compound & symmetry & system & method & remark & result & expt. \\
\hline
HfN & P63/mmc & - & DFT-LDA & doubtful & average Fermi velocity 6.619 10⁵ m/s & - \\
PtTe2 & P-3m1 & - & DFT (r2SCAN) & doubtful & average Fermi velocity 5.897 10⁵ m/s & - \\
ScBN2 & P-6m2 & - & r²SCAN+rVV10 & - & average Fermi velocity 2.108 10⁵ m/s & - \\
PdCoOS & R3m & - & DFT (PBE) & - & average Fermi velocity 3.046 10⁵ m/s & - \\
CaMgSn2 & P4/mmm & on the lattice of CaZnSn2 & DFT (PBE) & doubtful & average Fermi velocity 6.817 10⁵ m/s & - \\
fcc Ag & - & - & SCAN & - & average Fermi velocity 14.64 10⁵ m/s; shear modulus (VRH average) 31.46 GPa; isotropic Young's modulus in the Voigt–Reuss–Hill (VRH) scheme 86.18 GPa; elastic stiffness coefficient c11 132.5 GPa; elastic stiffness coefficient c12 99.05 GPa; elastic stiffness coefficient c44 48.00 GPa & shear modulus 28 GPa (fcc), Young's modulus 83 GPa (fcc), C11 124 GPa (A1, single crystal, 298 K, adiabatic), C12 90.7 GPa (single crystal), C44 45.3 GPa (single crystal, 298 K) \\
B2 IrAl & Pm-3m & - & DFT (r2SCAN) & - & average Fermi velocity 5.043 10⁵ m/s; melting temperature Tm 2635 K & melting point 2393 K (phase-diagram study by thermal analysis) \\
NiAg & R-3m & +1% uniaxial strain along [0001] & WC & - & average Fermi velocity 3.086 10⁵ m/s & - \\
SnSbCl & P3m1 & - & DFT (PBE) & - & average Fermi velocity 2.703 10⁵ m/s & - \\
ZrBr & R-3m & +2.4% biaxial strain in the (0001) plane, other dimensions held & PBE+D3(BJ) & - & average Fermi velocity 1.607 10⁵ m/s; strain energy 11.95 meV per atom; mean in-plane stress σ∥ (positive = tensile) 3.193 GPa & - \\
Cu3Au-type PtNi3 & - & at 6 GPa & DFT (PBEsol) & doubtful & average Fermi velocity 2.284 10⁵ m/s & - \\
HfVN2 & P-6m2 & - & LAK & doubtful & average Fermi velocity 3.339 10⁵ m/s & - \\
HgGaTe2 & R-3m & - & RPBE & - & average Fermi velocity 11.55 10⁵ m/s & - \\
HfZrN2 & P-6m2 & - & DFT (PBE) & doubtful & average Fermi velocity 4.830 10⁵ m/s & - \\
AgAsSe2 & R-3m & - & DFT (PBEsol) & - & average Fermi velocity 5.118 10⁵ m/s & - \\
PbP & P4/mmm & - & DFT (PBEsol) & doubtful & average Fermi velocity 10.91 10⁵ m/s & - \\